Calculated properties

GGA-PBE predicts that N-phase NaNbO₃ has a theoretical density of 4.413 g cm⁻³, a mean distance to the closest neighbouring atom of 2.003 Å, a lattice constant a of 5.544 Å, a c-axis length of 13.90 Å and an average distance from Na to its 6 nearest neighbors of 2.499 Å. When it is measured, a = 5.481, c = 13.685 Å (12 K, neutron powder diffraction). When NaNbO3 (natroniobite) is measured, the density is 4.4 g/cm³ (natural mineral, specific gravity). SCAN predicts that Nb₂CN [R3̄m] has a DOS near E_F (about ±0.4 eV) of 0.438 states/eV per atom. HSE predicts that a free-standing 2D crystal of WSeTe (bilayer, parallel stacking, Te over Se) (remark: doubtful) has an electron affinity (EA) of 4.39 eV. SCAN predicts that a free-standing 2D crystal of BiInSeTe₂ (remark: doubtful) has a valence band maximum below the vacuum level of 5.67 eV. r²SCAN predicts that TiGe [F4̄3m] (remark: doubtful: it includes the strain energy of another functional's geometry) has a ΔH_f of 0.35 eV atom⁻¹. SevenNet-0+D3(BJ) (machine-learned potential) gives cristobalite-type BPO4 [I-4] a mean atomic volume of 10.6 A^3/atom. When it is measured, the volume is 10.38 Å³/atom (diffraction). PET-MAD-S 1.6 (machine-learned potential) gives GeSi3 [P3m1] a mean atomic volume of 20.8 A^3/atom. r2SCAN+rVV10 gives a free-standing 2D crystal of CrSe₂ (2L, θ = 180°, Se atop Cr) a DOS near E_F (about ±0.2 eV) of 0.594 states/eV per atom, a spin polarisation near the Fermi level of 65.12 %, a largest atomic spin magnetic moment of 2.638 μ_B and an interlayer binding energy of the bilayer of 0.363 J m-2. RPBE gives Al2B2N2AsP [P3m1] (3 + 3 superlattice) an electron band mass of 0.28 m_e. GGA-PBEsol predicts that ordered Cd₀.₅Hg₀.₅As₂ [F222] ((1,1) superlattice) has a mean atomic volume of 24.9 A^3/atom. revPBE predicts that Ru4CuNi [P-3m1] (1 + 1 superlattice) has a DOS near E_F (about ±0.4 eV) of 1.178 states/eV per atom. PBE+D3 predicts that a free-standing 2D crystal of ordered In₀.₅Ga₀.₅S (bilayer, parallel stacking, S over Ga) (remark: doubtful) has an electron affinity (EA) of 4.34 eV. GGA-PBEsol gives Fe2SeTe [P-6m2] a net spin moment of 1.12 μB/atom. PBE+D3(BJ) predicts that a free-standing 2D crystal of NbS₂ has a DOS near E_F (about ±0.2 eV) of 0.858 states/eV per atom. GGA-PBEsol predicts that ordered YTa₀.₅Nb₀.₅O₄ [P1̄] ((2,2) superlattice) has an average distance from Ta to its 4 nearest neighbors of 1.928 Å. PET-MAD-S 1.6 (machine-learned potential) predicts that LaSiGe [I4̄m2] ((1,1) superlattice) has a bulk elastic modulus of 64 GPa. HSE06@PBE gives a free-standing 2D crystal of ordered InSe₀.₅S₀.₅ (two stacked monolayers, same orientation, selenium over hollow sites) (remark: doubtful) an electron affinity (EA) of 4.66 eV. GLLB-SC predicts that Mg3Zn3SSe5 [Cm] (1 + 1 superlattice) has a m_h* (harmonic average over directions) of 0.480 m_e. GGA-PBEsol predicts that Pb₃CdS₄ [R3̄m] has a m_h* (harmonic average over directions) of 0.285 m_e. SevenNet-0 (machine-learned potential) predicts that CoNiAs2 [P-3m1] has a mean atomic volume of 14.1 A^3/atom. PBE+D3(BJ) predicts that a free-standing 2D crystal of MnBi₂Te₄ (2L, θ = 180°, Te atop Bi) (remark: doubtful) has an electron affinity (EA) of 4.14 eV. GGA-PBE gives Mg₂CdAs₂ [P4̄m2] a mean atomic volume of 22.1 A^3/atom. GGA-PBEsol gives Mg₃AsP [P3m1] ((1,1) superlattice) a m_h* (harmonic average over directions) of 0.233 m_e, an isotropic shear modulus μ (Hill approximation) of 26.75 GPa, a Hill Young's modulus E_H of 69.90 GPa, a maximum zone-centre vibrational frequency of the computational cell of 322.5 cm⁻¹, a Poisson's ratio (Hill) of 0.307 and an aggregate compressional wave velocity V_P of 5.698 km/s. LAK predicts that Ge has a mean atomic volume of 24.3 A^3/atom. When it is measured, the volume is 22.64 Å³/atom (298 K, diffraction). GGA-PBEsol gives TiWCo₄Al₂ [P4/mmm] ((1,1) superlattice) a DOS near E_F (about ±0.4 eV) of 0.744 states/eV per atom, a spin polarisation near the Fermi level of 30.20 % and a largest atomic spin magnetic moment of 0.891 μ_B. GGA-PBE gives HfTiZr2N4 [P2/m] (2 + 2 superlattice) a theoretical density of 8.417 g cm⁻³, a mean distance to the closest neighbouring atom of 2.221 Å, a lattice constant a of 5.527 Å, a b lattice parameter of 3.189 Å, a c-axis length of 10.57 Å and a conventional unit cell angle β of 100.0 °. GGA-PBEsol gives YAuZn [I4mm] (remark: doubtful) a DOS near E_F (about ±0.4 eV) of 0.477 states/eV per atom. LAK predicts that LiMg [P-6m2] (1 + 1 superlattice) has a DOS near E_F (about ±0.4 eV) of 0.411 states/eV per atom. PET-OMat-S (machine-learned potential) gives AuCuPd [P2/c] (2 + 2 superlattice) an isotropic shear modulus μ (Hill approximation) of 35.18 GPa and a Hill Young's modulus E_H of 97.70 GPa. SevenNet-l3i5 (machine-learned potential) predicts that MoGeSi [I4mm] has a mean atomic volume of 14.6 A^3/atom. GGA-PBEsol predicts that NiPdAgSn [P4/nmm] ((1,1) superlattice) has a mean atomic volume of 15.2 A^3/atom. MACE-MPA-0 (machine-learned potential) gives ordered Na₀.₅Li₀.₅SbSe₂ [Pmm2] ((1,1) superlattice) a maximum zone-centre vibrational frequency of the computational cell of 230.5 cm⁻¹.